Computed values

Bi2O2Se (space group Immm) by GGA-PBEsol -> volume 22 Å³ per atom [experiment: Bi2O2Se (I4/mmm): volume = 18.49 Å³/atom (diffraction)]
Li₂AgAl (space group No. 216) by PET-OMat-S (machine-learned potential) -> volume 16 Å³ per atom [experiment: volume = 16.00 Å³/atom (diffraction)]